Computed values

Formula, Symmetry, Theory, V/N [Å^3/atom], observed
Pt2Al3, #164, HSE06+D3, 15.3, -
chalcopyrite CdSiAs2, I-42d, AM05, 23.7, -
type-II clathrate Na3Si17, -, r2SCANh, 19.8, -
MnPd, #221, HSEsol, 14.7, volume 15.63 Å³/atom (diffraction)